PdIrO4 (#65), +2.25% biaxial (001) strain at constant perpendicular cell length
functional: LDA+SOC
net spin moment: 0.00 Bohr magnetons per atom

PbSn2Fe3 (#187)
functional: hybrid DFT (HSE06)
net spin moment: 1.40 Bohr magnetons per atom

GaMnInF6 (#149), (0001) in-plane biaxial strain of +1.5%
functional: PBEsol0
net spin moment: 0.56 Bohr magnetons per atom

GaAlCr2S6 (#8)
functional: DFT (LDA)
net spin moment: 0.60 Bohr magnetons per atom

GdSnO (P4/nmm)
functional: DFT-PBEsol
net spin moment: 2.33 Bohr magnetons per atom

VMgO3 (#63)
functional: DFT (LDA)
net spin moment: 0.20 Bohr magnetons per atom

CrIn2N3 (#12)
functional: DFT (r2SCAN)
net spin moment: 0.00 Bohr magnetons per atom

AgV (#129), in the unit cell of TiAg
functional: TM
remark: doubtful: the cell isn't fully relaxed
net spin moment: 0.49 Bohr magnetons per atom

FeCr2SnO6 (R3)
functional: r2SCAN+rVV10
net spin moment: 0.20 Bohr magnetons per atom

MnSbO2I (P21/m)
functional: DFT (LDA)
remark: not the ground state
net spin moment: 1.00 Bohr magnetons per atom

NiCrP (#189)
functional: DFT-PBEsol
net spin moment: 0.37 Bohr magnetons per atom
measured: NiCrP (Pnma): saturation moment per atom 0.272 μB (polycrystal, 4.2 K, SQUID magnetometry)

AlFeF5 (#71)
functional: hybrid DFT (HSE06)
net spin moment: 0.57 Bohr magnetons per atom

PtReHfSe6 (#156), in the unit cell of HfZrPtSe6
functional: HSEsol
remark: doubtful: a missing or small moment may come from starting with too little spin, or none
net spin moment: 0.00 Bohr magnetons per atom

Ni2In2Te (#187)
functional: HSE12s
net spin moment: 0.23 Bohr magnetons per atom

AlCo2Cr (#225), (001) in-plane biaxial strain of -1%
functional: optB88-vdW
net spin moment: 0.75 Bohr magnetons per atom
measured: unstrained AlCo2Cr (Fm-3m): saturation moment per atom 0.388 μB (at 4.2 or 5 K)

Pd2Au3NiCr2 (#69)
functional: DFT-PBEsol
net spin moment: 0.91 Bohr magnetons per atom

SrCo3Ga2 (P6/mmm)
functional: DFT-PBEsol
net spin moment: 0.39 Bohr magnetons per atom

PdCoRuW (#47)
functional: hybrid DFT (HSE06)
net spin moment: 0.42 Bohr magnetons per atom

CrSc2N3 (#139)
functional: r2SCAN+rVV10
remark: not the ground state
net spin moment: 0.50 Bohr magnetons per atom

InVF3 (#221), (111) in-plane biaxial strain of -3%
functional: DFT-PBEsol
net spin moment: 0.00 Bohr magnetons per atom

D019 GaFe3 (#194), [0001] axis strained by +1.6%, remaining dimensions unchanged
functional: r2SCAN+SOC
net spin moment: 1.81 Bohr magnetons per atom

PdCo3C (#221)
functional: DFT-PBEsol
net spin moment: 0.67 Bohr magnetons per atom

EuNi2Si2 (I4/mmm)
functional: LDA+U
net spin moment: 0.00 Bohr magnetons per atom

Ti3Cu4 (I4/mmm), +1% uniaxial strain along [001], other dimensions held
functional: hybrid DFT (HSE06)
net spin moment: 0.09 Bohr magnetons per atom